Simulation summary

At the r²SCAN level, V_Zr⁰ (6-fold site) in ZnZr₄N₃ (P6₃/mmc, hexagonal) (48-site supercell) shows a density of states within about 0.4 eV of the Fermi energy of 0.417 states/eV per atom. According to rev-vdW-DF2, a two-dimensional (2D) nanosheet of Nb₂HfSe₆ (C2/m, monoclinic) (number of layers: 1) has a theoretical bandgap energy of 0.00 eV. At the HLE16 level, AgAlO₂ (silver aluminium oxide) (P6₃/mmc, hexagonal) shows a theoretical largest eigenvalue gap in the neighborhood of the Fermi level of 2.292 eV and a theoretical occupied-unoccupied gap of 2.292 eV. In experiments on AgAlO2 (Pna21), the band gap is 2.95 eV (powder). At the GFN1-xTB (tight binding) level, Sn₄SiCGe₄ (P1, triclinic) shows a ΔH_mix relative to Si₅CGe₄ (I4̄) and Sn₅CGe₄ (I4̄) of -70.68 meV per atom. According to GGA-PBEsol, Ir₂Cu₂Ag₂Ni (Cm, monoclinic) has an enthalpy of formation of 0.35 eV atom⁻¹. According to mBEEF, V_Al⁰ in AlRhIrMg (F4̄3m, cubic) (32-site supercell) has a density of states within about 0.4 eV of the Fermi energy of 0.426 states/eV per atom. According to HSE, Cu₆Pt₅Ni₃Co₂ (P1, triclinic) has a density of states within about 0.4 eV of the Fermi energy of 0.303 states/eV per atom, a spin polarization near the Fermi level of -14.58 % and a maximum site-projected spin moment of 2.311 μB. At the GAM level, the (101) surface of Zr2N2O (I4/mmm) (11.3 Å film) shows an E_vac − E_VBM of 4.88 eV. According to r²SCAN, V_Ta⁰ in Ta₂Zr (Fd3̄m, cubic) (24-site supercell) has a density of states within about 0.4 eV of the Fermi energy of 1.335 states/eV per atom. According to r²SCAN, B_Al (site 3 of 3) in Al₃GaIn₄N₈ (P3m1, trigonal) (1 in every 9 substituted) has an a-axis lattice constant of 3.309 Å, a cell length c of 21.72 Å, a doped-site bond distance d_avg, averaged over the 4 nearest neighbours of 1.737 Å and a relative change in mean atomic volume of -1.602 %. At the BEEF-vdW level, Ir₄Zr₃ (R3̄, rhombohedral) shows a density of states within about 0.4 eV of the Fermi energy of 0.627 states/eV per atom. At the HSE level, a Mg₃SeTe₂(010) slab (Cc, monoclinic) (film thickness 6.7 Å) shows a surface formation energy of 0.42 J m⁻². At the GGA-PBEsol level, Au_Ca in lime (CaO) (1 in every 16 substituted) shows a net μ_spin per cell of 1 μB and a maximum site-projected spin moment of 0.406 μB. According to r2SCAN+D3(BJ), Ta2W3S8Se2 (Cm) has an enthalpy of formation of -1.04 eV atom⁻¹. At the HSE level, Ca_Mg (site 1 of 4) in AlIn₂Mg₉ (P4/mmm, tetragonal) (1 in every 36 substituted) shows a density of states within about 0.4 eV of the Fermi energy of 0.362 states/eV per atom. At the LDA level, Au₄RhSc₅ (P4/mmm, tetragonal) shows a density of states within about 0.2 eV of the Fermi energy of 0.741 states/eV per atom. At the HSE level, the (100) surface of Ac4CoCl5 (Immm) (4.0 Å film) (remark: doubtful: this k-mesh is coarse for a metal) shows an E_vac − E_VBM of 2.71 eV. At the HISS level, ZnHf₅ (Cmmm, orthorhombic) shows a theoretical bandgap energy of 0.00 eV. At the r²SCAN level, LuB12 (Fm-3m) shows a volume per atom of 7.9 A^3/atom. At the EAM (force field) level, Ag3Al4 (R-3m) (remark: doubtful: it relaxed to a cell whose proportions differ from the given one's by over 8%) shows a volume per atom of 16.7 A^3/atom. At the HSE level, Hg_Ga in Ga₂Sc₆N (Fm3̄m, cubic) (1 in every 8 substituted) shows an energy of substitution of -0.04 eV. At the TM level, a two-dimensional (2D) nanosheet of SnPdSe₄ (P2/m, monoclinic) (2-layer) shows an electron affinity of 5.05 eV. At the MACE-MPA-0+D3(BJ) (machine-learned potential) level, AlInTe₃ (Cmc2₁, orthorhombic) shows a bulk modulus K of 24 GPa. At the HSE level, a (010)-oriented film of Ga (elemental gallium) (thickness ≈ 12 Å, In substituted for the outermost Ga) (remark: doubtful) shows a density of states within about 0.2 eV of the Fermi energy of 0.336 states/eV per atom. According to PET-OMat-S (machine-learned potential), a PtSbSe(112̄0) slab (P3m1, trigonal) (film thickness 15.5 Å) has a surface formation energy of 0.66 J m⁻². At the DD-PBE0 level, Ca₂SCl₂ (R3̄m, rhombohedral) shows a theoretical bandgap energy of 6.02 eV. At the r²SCAN level, a CoRu₄(101̄1) slab (R3̄m, rhombohedral) (film thickness 9.1 Å) (remark: doubtful) shows a vacuum work function of 4.45 eV. At the TASK level, Hᵢ⁰ in antifluorite disodium selenide (24-site supercell) shows a net μ_spin per cell of 1 μB and a maximum site-projected spin moment of 0.173 μB. At the optB88-vdW level, In_Ge (next to 1 Ge and 4 Rh) in Rh₃IrY₂Ge₄ (C222, orthorhombic) (1 in every 12 substituted) shows a density of states within about 0.4 eV of the Fermi energy of 0.462 states/eV per atom. At the HSE level, the (010) surface of Rb3Li2I5 (Immm) (12.2 Å film) shows a theoretical lowest direct band-gap energy E_dir of 4.287 eV. At the r²SCAN level, ZnNi₄O₅ (C2/m, monoclinic) (remark: not the ground state) shows a maximum site-projected spin moment of 1.690 μB. At the r²SCAN level, V_Ag⁰ in AgLa₂Si (P2₁/m, monoclinic) (32-site supercell) shows a density of states within about 0.4 eV of the Fermi energy of 0.923 states/eV per atom.